{"formula": "trigonal KLiO4S", "sg": "P31c", "xc": "evGW0 from r2SCAN", "lowest direct quasiparticle bandgap at the evGW₀ level [eV]": 9.51}
{"formula": "cubic GaH6KSr", "sg": "F-43m", "xc": "evGW0 from r2SCAN", "lowest direct quasiparticle bandgap at the evGW₀ level [eV]": 4.99}
{"formula": "β-O2Sb", "xc": "evGW0 from PBE", "lowest direct quasiparticle bandgap at the evGW₀ level [eV]": 4.26, "measured": "O2Sb (Pna21): band gap 3.26 eV (powder, UV-vis absorption at room temperature)"}
{"formula": "rhombohedral BaCaO6Ti2", "sg": "R3", "xc": "evGW0 from r2SCAN", "lowest direct quasiparticle bandgap at the evGW₀ level [eV]": 4.93}
{"formula": "KNaBe2Sb2", "sg": "P-6m2", "xc": "evGW0 from r2SCAN", "lowest direct quasiparticle bandgap at the evGW₀ level [eV]": 1.63}